According to DFT-HSE06, BeMgP4Sn2 (space group I-4) has a calculated Eg^dir of 1.94 eV and a calculated band gap in the presence of spin-orbit coupling of 1.84 eV. According to DFT-HSE06, Ruddlesden-Popper dibarium stannate has a calculated Eg^dir of 4.71 eV. According to DFT-HSE06, dolomite-type C2MgO6Sr has a calculated Eg^dir of 7.27 eV. At the r2SCAN0 level, tetragonal hafnium fluoride shows a calculated Eg^dir of 9.57 eV, a calculated density of 7.20 g/cc and a signed distance to the hull of all other phases (positive above) of -4180 meV atom⁻¹. When HfF4 (monoclinic, C2/c) is measured, the density is 7.1 g/cm³ (298 K). According to DFT-HSE06, HfIn2S3 (space group P2_1/m) has a calculated Eg^dir of 0.98 eV, a calculated band gap in the presence of spin-orbit coupling of 0.55 eV, a calculated density of 5.34 g/cc and a signed distance to the hull of all other phases (positive above) of 43 meV atom⁻¹. At the DFT-HSE06 level, beta-potassium silyl shows a calculated Eg^dir of 3.30 eV, a calculated density of 1.42 g/cc and a signed distance to the hull of all other phases (positive above) of 32 meV atom⁻¹. At the DFT-HSE06 level, Cu2GaInTe4 (space group I-4) shows a calculated Eg^dir of 1.21 eV, a calculated density of 5.86 g/cc and a signed distance to the hull of all other phases (positive above) of 4 meV atom⁻¹. Measurements on Cu2GaInTe4 (alloy, I-42d) find a band gap of 1.27 eV (film, optical absorption). At the DFT-HSE06 level, Br4Li2Sr (space group C2/m) shows a calculated Eg^dir of 5.79 eV and a calculated band gap in the presence of spin-orbit coupling of 5.68 eV. At the HSE06+D3 level, La2S2Se (space group P-3m1) shows a calculated Eg^dir of 3.05 eV, a calculated band gap in the presence of spin-orbit coupling of 2.93 eV, a calculated density of 5.24 g/cc and a signed distance to the hull of all other phases (positive above) of 57 meV atom⁻¹. According to DFT-r2SCAN, stannite Cu2SiTe4Zn (space group I-42m) has a calculated Eg^dir of 0.57 eV. Experimentally, it has a band gap of 1.47 eV (tetragonal). According to DFT-HSE06, Cd3AsCl3 (space group Pnma) has a calculated Eg^dir of 2.55 eV and a calculated band gap in the presence of spin-orbit coupling of 2.46 eV. At the DFT-HSE06 level, ordered Cd0.75Zn0.25Se (space group P-43m) shows a calculated Eg^dir of 1.66 eV and a calculated band gap in the presence of spin-orbit coupling of 1.52 eV. At the DFT-HSE06 level, SrZn2N2 (space group P-3m1) shows a calculated Eg^dir of 1.65 eV, a calculated density of 6.09 g/cc and a signed distance to the hull of all other phases (positive above) of 14 meV atom⁻¹. As measured, SrZn2N2 (P-3m1) has a band gap of 1.6 eV (powder). According to DFT-HSE06, Ga4Sb2SeSn (space group I-42m) has a calculated Eg^dir of 0.67 eV. At the DFT-HSE06 level, Ruddlesden–Popper O7Sr3Ti2 (space group I4/mmm) shows a calculated Eg^dir of 3.76 eV, a calculated density of 5.08 g/cc and a signed distance to the hull of all other phases (positive above) of -2 meV atom⁻¹. According to DFT-HSE06, kesterite copper magnesium tin selenide has a calculated Eg^dir of 1.00 eV. According to DFT-HSE06, cubic calcium metagermanate perovskite (space group Pm-3m) has a calculated Eg^dir of 3.83 eV. At the HSEsol level, chalcopyrite magnesium germanium diarsenide shows a calculated Eg^dir of 1.58 eV, a calculated band gap in the presence of spin-orbit coupling of 1.51 eV, a calculated density of 4.24 g/cc and a signed distance to the hull of all other phases (positive above) of 12 meV atom⁻¹. At the DFT-HSE06 level, GaO6SbSr2 (space group I4/m) shows a calculated Eg^dir of 3.21 eV. According to DFT-HSE06, tricalcium tungstate (Ca3WO6) (space group R-3) has a calculated Eg^dir of 4.96 eV, a calculated density of 4.78 g/cc and a signed distance to the hull of all other phases (positive above) of -69 meV atom⁻¹. According to DFT-HSE06, Cs2Pd3S4 (space group Fmmm) has a calculated Eg^dir of 2.59 eV, a calculated density of 4.78 g/cc and a signed distance to the hull of all other phases (positive above) of -119 meV atom⁻¹. In the lab, Cs2Pd3S4 (C2/m) shows a density of 4.93 g/cm³ (pycnometry). At the HSEsol level, ordered Hg0.5Cd0.5Te (space group R3m) shows a calculated Eg^dir of 0.54 eV, a calculated band gap in the presence of spin-orbit coupling of 0.24 eV, a calculated density of 6.95 g/cc and a signed distance to the hull of all other phases (positive above) of 3 meV atom⁻¹. According to DFT-HSE06, F6HgMg2 (space group P-31m) has a calculated Eg^dir of 5.76 eV. At the DFT-HSE06 level, Se4SnTl4 (space group P2_1/c) shows a calculated Eg^dir of 1.72 eV. Measurements on it find a band gap of 1.5 eV.